Bi3SbTe6, neutral Sb-on-Bi antisite (site 1 of 3) in a sheet, 20-atom cell by PBEsol+D3 -> CBM depth below vacuum 4.61 eV
scandium chloride (space group R-3), 2D sheet, 3 layers by DFT (LDA) -> IP 8.25 eV
Al3 As4 Ga2 Sb1 (space group Cm), V_As[0] (site 1 of 4), 30-atom cell by DFT (PBE) -> mean outward NN displacement Δr around the defect -0.299 Å, maximum change in position of a host atom 0.380 Å
C2 Hf1 Si1 (space group P3m1), V_Si[0] (site 2 of 3), 36-atom cell by RPBE -> net μ_spin per cell 2 μ_B, maximum local spin moment 0.585 μ_B
matlockite-type bismuth oxychloride by PBE+D3(BJ) -> mean atomic volume 18.7 Å³ per atom [expt.: volume = 18.49 Å³/atom (293 K, diffraction)]
Hf3ZrN4 (space group Pm-3m) by WC -> mean density of states in a window of roughly ±0.4 eV centred on EF 0.291 states/eV per atom
2H-tungsten disulfide, Nb_W, 1 in 8 by rVV10 -> substitution energy E_sub -0.81 eV
hcp iron, (11-20) facet, 4.9 Å film by DFT (PBEsol) (remark: doubtful) -> γ_surf 4.08 J/m² [expt.: Fe (δ, Im-3m): mean surface energy = 2.08 J/m² (solid at melting point)]